When sulfur-site selenium (site 6 of 6) in HfS6TiZr [P3m1] (1 in 24) is calculated with optB86b-vdW, the theoretical widest gap in the density of states around EF is 0.459 eV and the theoretical energy gap between occupied and unoccupied states is 0.459 eV.
We ran rev-vdW-DF2 on ZrTiPt2Si2 [Pmc21] (remark: doubtful: it includes the strain energy of another functional's geometry) and found that its enthalpy of formation is -1.07 eV per atom.
When Ag2Al2Ba (100) [I4/mmm] (4.4 Å film) is calculated with mBEEF, the theoretical VBM–CBM gap is 0.00 eV.
When a neutral selenium vacancy defect (site 2 of 5) in HfPt3Se5Te3 [P3m1] (36-atom cell) is calculated with EV93, the DOS near EF (about ±0.4 eV) is 0.331 states/eV per atom.
When CrB-type GaLa (100) (6.7 Å film) is calculated with r2SCAN meta-GGA, the DOS near EF (about ±0.2 eV) is 1.210 states/eV per atom.
When a neutral Ge vacancy (site 1 of 3) in SiGe [P63mc] (36-atom cell, Ge-rich) is calculated with r2SCAN meta-GGA (remark: doubtful), the defect formation enthalpy ΔHf is 3.56 eV.
When potassium-site rubidium in Cs2F6KRh [Fm-3m] (1 in 4) is calculated with r2SCAN meta-GGA, the ΔE_sub is 0.31 eV.
We ran PET-MAD-S 1.6 (machine-learned potential) on Be2P2Ra [I4/mmm] (remark: without LO-TO splitting) and found that its highest optical phonon frequency at Γ is 540 1/cm.
We ran DFT (PBEsol) on a neutral oxygen vacancy defect (site 1 of 3) in FeO4S [Pmn21] (24-atom cell, from the pure elements) (remark: not the ground state) and found that its defect formation enthalpy ΔHf is 2.48 eV.
In the lab, CaO3Sn (R-3) shows a = 5.487, c = 15.287 Å (diffraction). We ran r2SCAN meta-GGA on ilmenite-type CaO3Sn and found that its cell parameter a is 5.516 angstrom and its cell parameter along the c axis is 15.34 angstrom.
When Zn substituting for Mg in Ba2MgPtO6 [Fm-3m] (1 in 4) is calculated with r2SCAN+SOC, the ΔE_sub is 3.07 eV.
When Fe6IrRu2 [Immm] is calculated with DFT (PBEsol) (remark: doubtful), the DOS near EF (about ±0.4 eV) is 1.296 states/eV per atom, the spin polarization P close to the Fermi level is -10.93 %, the maximum local spin moment is 1.618 μ_B and the excess enthalpy over a mechanical mixture of I4/mmm IrRu8 and I4/mmm IrFe8 is 18.71 meV atom⁻¹.
We ran DFT (PBEsol) on Sc4Ti2Zn7 [R3m] and found that its enthalpy of formation is -0.21 eV per atom.
When Pb substituting for Ta (next to 4 Mo and 4 W) in Ta4W3Mo [Pmmm] (1 in 16) is calculated with OFR2, the DOS near EF (about ±0.4 eV) is 0.752 states/eV per atom.
We ran DFT (PBEsol) on FNTh (10-10) [R-3m] (5.7 Å film) and found that its electron affinity is 3.15 eV.
When AgPt2Sn4 [R-3m] is calculated with DFT (PBEsol), the DOS near EF (about ±0.4 eV) is 0.358 states/eV per atom.